Experimentally, AlAs (F-43m) has a shear modulus of 44 GPa, a Young's modulus of 116 GPa, a Poisson's ratio of 0.3 (zincblende), a C11 of 120 GPa and a C12 of 57 GPa. zinc-blende aluminum arsenide was studied in RPBE, where its isotropic shear modulus equals 39.7 GPa, its E_iso equals 98.5 GPa, its isotropic Poisson ratio ν equals 0.241, its elastic modulus C11 equals 100 GPa, its elastic modulus C12 equals 45.0 GPa and its elastic modulus C13 equals 45.0 GPa.

Measurements on CsGdZnTe3 (Cmcm) find a = 4.416, b = 16.715, c = 11.699 Å (153 K, diffraction, on the paper's own axes). Within PBE0, CsGdZnTe3 (Cmcm) is found to have a unit-cell parameter a of 4.466 angstrom, a lattice constant b of 17.157 angstrom and a lattice parameter c of 11.831 angstrom.

Experiment gives Cd2GeO4 (Pnma) a volume of 13.54 Å³/atom (diffraction). olivine-type Cd2GeO4 (Pnma) was studied in B3LYP, where its atomic volume equals 14.2 Å³ per atom.

Within DFT-r2SCAN, OsAl2 (I4/mmm) is found to have an atomic volume of 13.8 Å³ per atom.

When LiGaSe2 (Pna21) is measured, the volume is 22.98 Å³/atom (diffraction). Within DFT-PBEsol, LiGaSe2 (lithium gallium selenide) (Pna2_1) is found to have an atomic volume of 23.1 Å³ per atom.

V2GeC MAX phase was studied in BEEF-vdW, where its isotropic shear modulus equals 101 GPa, its E_iso equals 256 GPa, its isotropic Poisson ratio ν equals 0.261, its elastic modulus C11 equals 286 GPa, its elastic modulus C12 equals 116 GPa and its elastic modulus C13 equals 130 GPa.

Within PBEsol, harmonic, on the crystal relaxed again in that, GdFeO3 (Pnma) is found to have a NAC-corrected ω_max at Γ of 558 cm^-1.

L12-ordered CrPt3 was studied in r2SCAN+rVV10, where its E_f equals -0.33 eV/atom.